Computed values

crystal, symmetry, system, functional, remark, result, measured
BeGa4S7, Imm2, (010) surface, r2SCAN, -, surface energy 0.53 J/m², -
CaHf2N3, Pnma, -, r2SCAN, -, elastic shear modulus 162 GPa; Young's modulus 386 GPa, -
TeSe2, P2/c, "temperature: 300, bands: hse06, carriers: holes, doping: 19", phonons at Γ and the response to a field (r2SCAN), -, zero-frequency dielectric constant ε(0) given to AMSET 10.8; effective polar phonon energy 15 meV, -
Sm2Zr3O9, C2, -, r2SCAN, -, ε_∞ 4.55; lowest optical phonon frequency ω_opt(Γ) 68 1/cm; frequency of the highest optical mode at the Γ point (LO–TO splitting included) 711 1/cm; average polar-mode frequency ⟨ω⟩ 132 1/cm, -
HfTa2As2Se, P-6m2, (10-11) surface, r2SCAN, -, surface energy 1.70 J/m², -
RaPrCuS3(111) surface, Pnma, -, r2SCAN+rVV10, -, surface energy 0.81 J/m², -
GeB2As4O11, C2, -, HSE06, -, magnetic moment 0.00 μB per atom, -
MoO3, P63, -, r2SCAN+U, -, cell volume per atom 12.2 Å³/atom, MoO3 (Pnma): volume 12.69 Å³/atom (diffraction)
Ba3Sc2IrO9, Immm, -, r2SCAN, -, magnetic moment 0.00 μB per atom, -
PtSnO4, I41md, (310) surface, r2SCAN, may be polar, surface energy 1.78 J/m², -
CuAsSe, Pnma, -, r2SCAN, -, crystallographic density D_x 5.62 g/cm3; formation energy with respect to competing phases -33 meV atom⁻¹; cohesive energy per atom 3.27 eV/atom; density of states at the Fermi level 0.09 per eV per atom, "CuAsSe (Pbcn): density 5.5 g/cm³ (single crystal, measured density)"
RaMnO3, P63/mmc, -, r2SCAN, -, magnetic moment 0.00 μB per atom, -
MgBe4S5(001) surface, P21, -, r2SCAN+rVV10, -, surface energy 0.71 J/m², -
ThNiZn12, Fm-3c, -, LDA, -, cell volume per atom 14.2 Å³/atom, -
covellite CuS(0001) surface, -, -, r2SCAN, -, surface energy 0.46 J/m², -
RuAsSe, Pc, "carriers: holes, per-atom: 0.1", r2SCAN, -, superconducting T_c at 0.1 holes/atom (r2SCAN) 12.2 K; anisotropic T_c at a doping of 0.1 holes per atom (r2SCAN) 12.5 K; r2SCAN electron-phonon coupling constant λ at a doping of 0.1 holes per atom 0.95; r2SCAN ω_ln for hole doping of 0.1 per atom 16.2 meV, -
CuPt3O4(010) surface, Pmna, -, r2SCAN+rVV10, -, surface energy 1.57 J/m², -
Bi3Fe5O12, R3c, -, r2SCAN+U, -, crystallographic density D_x 7.67 g/cm3; formation energy with respect to competing phases 76 meV atom⁻¹, -
Ge2SiO6, P42/mnm, "temperature: 300, grain: 20, mass of: Si, mass: 72.6", "Boltzmann equation in r2SCAN, with Si's mass set to 72.6", -, "average lattice thermal conductivity at 300 K for a grain size of 20 nm (BTE, r2SCAN, atomic mass of one element modified) 12.72 W/mK", -
PoSe3, P21/m, (10-1) surface, r2SCAN+rVV10, -, ionisation energy 5.00 eV, -
SrLa7Ni4Se8S8, Cm, -, r2SCAN, -, bulk modulus B_0 75 GPa, -
PdBe2, P63/mmc, -, r2SCAN, -, bulk modulus B_0 172 GPa, -
Li5SbO5, C2/m, -, r2SCAN, -, cell volume per atom 9.7 Å³/atom, volume 9.64 Å³/atom (diffraction)
ZnBe3Se4, P-43m, -, "PBEsol, with the gap widened to HSE06's", -, optical dielectric constant ε_∞ with the gap opened to match HSE06 5.7; static relative permittivity ε_r with the bandgap opened to match HSE06 7.9, -
SrCuZn2, R-3m, -, PBEsol, -, calculated band gap 0.00 eV, -
MnPtO4, P2/m, "temperature: 300, mass of: Pt, mass: 55.0", "Boltzmann equation in the hybrid HSE06, with Pt's mass set to 55", without scattering by spins, "lattice thermal conductivity along the b axis at 300 K from the Boltzmann transport equation in HSE06 with the atomic mass of one element changed 63.51 W/mK; κ_lat,c (300 K, BTE, HSE06, mass substitution on one element) 32.50 W/mK", -
KY2BiAl2Ti2O12, P1, -, "at 0 K, r2SCAN", -, max. clamped EO coefficient r_ij 22.50 pm/V; max. n³r^S 258.2 pm/V; largest clamped electro-optic figure of merit n³r/ε with ε along the field 6.39 pm/V, -
AgZnScTe3, R3m, -, TASK, -, calculated smallest vertical gap minus fundamental gap at the TASK level 0.32 eV, -
GaAl4, I4/m, -, r2SCAN, -, ΔH_f 0.04 eV/atom, -
BeZnSn2As4, I-4, -, r2SCAN, -, crystallographic density D_x 5.35 g/cm3; formation energy with respect to competing phases 5 meV atom⁻¹, -
PtCu3Be4(101) surface, I4/mmm, -, r2SCAN, -, surface energy 1.92 J/m², -
β′-Mg9Si5(10-13) surface, -, -, r2SCAN, -, vacuum work function 3.46 eV, -